Calculated properties

DFT-r2SCAN run on Li4GeO4 (space group No. 63) finished: r2SCAN Eg w/o SOC = 5.04 eV
DFT-r2SCAN run on Ba2ThCd2Sb4 (space group No. 12) finished: r2SCAN Eg w/o SOC = 0.27 eV
DFT-r2SCAN run on beta-Cu7PSe6 finished: r2SCAN Eg w/o SOC = 0.34 eV
DFT-r2SCAN run on Mg6NiO8 (space group No. 225) finished: r2SCAN Eg w/o SOC = 2.05 eV
DFT-r2SCAN run on Rb3Tl3PtO8 (space group No. 166) finished: r2SCAN Eg w/o SOC = 1.34 eV
DFT-r2SCAN run on LuAg(CO3)2 (space group No. 15) finished: r2SCAN Eg w/o SOC = 3.56 eV
DFT-r2SCAN run on Ca3Mg5Si8O24 (space group P1) finished: r2SCAN Eg w/o SOC = 5.72 eV
DFT-r2SCAN run on C14H10N4O4 (space group No. 2) finished: r2SCAN Eg w/o SOC = 2.83 eV
DFT-r2SCAN run on KPbYCl6 (space group No. 163) finished: r2SCAN Eg w/o SOC = 5.00 eV
DFT-r2SCAN run on Rb2GeCl4F2 (space group No. 12) finished: r2SCAN Eg w/o SOC = 3.57 eV
DFT-r2SCAN run on MgHfTeO6 (space group No. 163) finished: r2SCAN Eg w/o SOC = 3.60 eV
DFT-r2SCAN run on Rb2NiF6 (space group No. 225) finished: r2SCAN Eg w/o SOC = 2.60 eV
DFT-r2SCAN run on BaH2I (space group No. 69) finished: r2SCAN Eg w/o SOC = 3.42 eV
DFT-r2SCAN run on delafossite CuTaN2 (space group R-3m) finished: r2SCAN Eg w/o SOC = 0.75 eV; vs measured: optical gap 1.5 eV (powder, diffuse reflectance)
DFT-r2SCAN run on K3TlI4 (space group No. 139) finished: r2SCAN Eg w/o SOC = 3.32 eV
DFT-r2SCAN run on AuBrF6 (space group No. 4) finished: r2SCAN Eg w/o SOC = 2.43 eV
DFT-r2SCAN run on Rb2HfH6 (space group No. 40) finished: r2SCAN Eg w/o SOC = 3.41 eV
DFT-r2SCAN run on C7H8N2 (space group I-4) finished: r2SCAN Eg w/o SOC = 3.73 eV
DFT-r2SCAN run on Au2GeS3 (space group Cmc21) finished: r2SCAN Eg w/o SOC = 1.08 eV
DFT-r2SCAN run on BiAlSe (space group No. 11) finished: r2SCAN Eg w/o SOC = 0.73 eV
DFT-r2SCAN run on CaPdPt2O6 (space group No. 65) finished: r2SCAN Eg w/o SOC = 0.65 eV
DFT-r2SCAN run on KF (space group Fm-3m) finished: r2SCAN Eg w/o SOC = 6.91 eV; vs measured: band gap 11.0 eV
DFT-r2SCAN run on CsLuP2S6 (space group No. 2) finished: r2SCAN Eg w/o SOC = 2.80 eV
DFT-r2SCAN run on Cd3In2Se3S3 (space group No. 146) finished: r2SCAN Eg w/o SOC = 1.39 eV